Simulation summary

Calculations on Na1 O2 Ta1 (R3m) with r²SCAN yield a theoretical Eg of 1.8 eV.

With r²SCAN, we obtain for cubic antiperovskite Li3OCl a net magnetic moment μ of 0.0 μB per atom.

With r²SCAN, we obtain for Al2 C2 N1 O2 Sc3 (R-3m) (remark: without LO-TO splitting) an ω_max(Γ) of 760 1/cm.

Calculations on Cu1 H1 S1 (R3m) with r²SCAN+rVV10 yield a net magnetic moment μ of 0.0 μB per atom.

Calculations on rhombohedral perovskite BiAlO3 with r²SCAN yield a maximum electromechanical coupling coefficient k_t² of 35.6 %, a maximum longitudinal piezoelectric strain coefficient of 70.1 pC/N, a highest longitudinal piezoelectric stress constant of 5.97 C/m², a maximum effective transverse piezoelectric coefficient e31,f of 6.40 C/m², a piezoelectric voltage coefficient g33 along the direction of its maximum of 84.9 mV m/N and a largest ratio of the squared effective piezoelectric coefficient e31,f to the absolute permittivity of 45.1 GPa.

With HSE06, we obtain for La3LuSe6 (Pnnm) a theoretical Eg of 1.0 eV. Experimentally, it has a band gap of 1.26 eV (powder, diffuse reflectance).

Calculations on C1 Sc1 (Immm) with r²SCAN yield a ΔHf of -0.5 eV atom⁻¹.

With r²SCAN, we obtain for Y2Mo3Pb4 (Immm) a volume per atom of 24 Å^3/atom.

Calculations on Ca2 Ge3 La3 (P6_3/mcm) with r²SCAN+rVV10 yield a spin polarization of the current (negative for minority spin) of 35 %, an rms Fermi velocity of 3.38 10⁵ m/s, a lowest plasma frequency ωp along any direction of 1.17 eV, a ρλ of 116.8 10⁻¹⁶ Ω m², a ρλ along the best axis of 112.2 10⁻¹⁶ Ω m² and a (ρλ)_max (worst axis) of 119.2 10⁻¹⁶ Ω m².

Calculations on Sb3AsO2S4 (P1) with r²SCAN yield a high-frequency dielectric constant ε∞ (r2SCAN) of 8.98.

With r²SCAN+rVV10, we obtain for cubic perovskite RbCaBr3 a lowest zone-centre optical mode frequency of 17 1/cm, a max. Gamma-point phonon frequency (incl. LO/TO splitting) of 266 1/cm and an average frequency ω_avg of the polar lattice vibrations of 17 1/cm.

With r²SCAN+rVV10, we obtain for Rh1 Te2 (C2/m) a volume per atom of 24 Å^3/atom. In the lab, Rh1 Te2 (Pa-3) shows a volume of 22.27 Å³/atom (diffraction).

Calculations on Ca1 O4 Se1 (I4_1/a) with optB86b-vdW yield a mass density of 4.07 g/cm³. In experiments on it, the density is 3.93 g/cm³ (tetragonal).

Calculations on HfZrN2 (R-3m) with phonons alone in PBEsol, at 300 K yield an electron mean free path at 300 K of 6.0 nm.

Calculations on Be2 Ir1 La1 Ru1 (I4mm) with r²SCAN yield a net magnetic moment μ of 0.0 μB per atom.

Calculations on NbVS4Br4 (C2) with r²SCAN+rVV10 (remark: without LO-TO splitting) yield an ω_max(Γ) of 606 1/cm.